DFT results

Q: What does DFT (PBEsol) give for Al₃P₂As (C222, No. 21) ((001)-plane biaxial strain: +2.4%)?
A: The average volume per atom is 21.7 Å^3/atom.

Q: What does DFT (r2SCAN) give for wurtzite InAs (P63mc)?
A: The average volume per atom is 28.4 Å^3/atom.
In experiments on InAs (F-43m), the volume is 27.79 Å³/atom (diffraction).

Q: What does DFT (PBEsol) give for L10 NiFe (P4/mmm, No. 123)?
A: The average volume per atom is 10.8 Å^3/atom.
Experiment gives it a volume of 11.49 Å³/atom (diffraction).

Task: estimate the DFT (PBE) result for CaF2-type cobalt disilicide.
Answer: average volume per atom 12.9 Å^3/atom
Experiment gives it a volume of 12.87 Å³/atom (diffraction).

Q: What does DFT (PBEsol) give for HfZr (P6̄m2, No. 187) ((0001)-plane biaxial strain: -4.5%)?
A: The average volume per atom is 20.9 Å^3/atom.

Task: estimate the DFT (PBEsol) result for wurtzite InN (P63mc) (at 4.5 GPa).
Answer: average volume per atom 15.0 Å^3/atom
Measurements on InN (P63mc) at ambient pressure find a volume of 15.39 Å³/atom (diffraction).

Task: estimate the DFT (LDA) result for Ni₂GeSi (Pmn2₁, No. 31).
Answer: average volume per atom 12.2 Å^3/atom

Q: What does SevenNet-0+D3(BJ) (machine-learned potential) give for RbNaF2 (R-3m)?
A: The average volume per atom is 17.0 Å^3/atom.

Q: What does DFT (PBEsol) give for WNbC₂ (P4/mmm, No. 123)?
A: The average volume per atom is 10.6 Å^3/atom.

Task: estimate the MACE-MPA-0 (machine-learned potential) result for hafnium monosilicide (Cmmm, No. 65).
Answer: average volume per atom 17.9 Å^3/atom
When HfSi (Pnma) is measured, the volume is 16.97 Å³/atom (diffraction).

Task: estimate the PET-MAD-S 1.6 (machine-learned potential) result for marcasite-type osmium diphosphide (Pnnm, No. 58).
Answer: average volume per atom 14.7 Å^3/atom
Experiment gives OsP2 (Pnnm) a volume of 14.45 Å³/atom (120 K, diffraction).

Q: What does SevenNet-0 (machine-learned potential) give for Mg₂SSe (P4̄m2, No. 115)?
A: The average volume per atom is 25.0 Å^3/atom.

Task: estimate the DFT (r2SCAN) result for W₂Si₃Ge (Amm2, No. 38).
Answer: average volume per atom 13.8 Å^3/atom

Task: estimate the DFT (PBE) result for In₂GaAsSb₂ (P3m1, No. 156).
Answer: average volume per atom 32.0 Å^3/atom

Task: estimate the DFT (PBE) result for SnSi₅ (Imm2, No. 44).
Answer: average volume per atom 22.6 Å^3/atom

Task: estimate the PBE+D3(BJ) result for HfPtSe4 (P2/m) (+3% biaxial strain in the (100) plane).
Answer: average volume per atom 23.0 Å^3/atom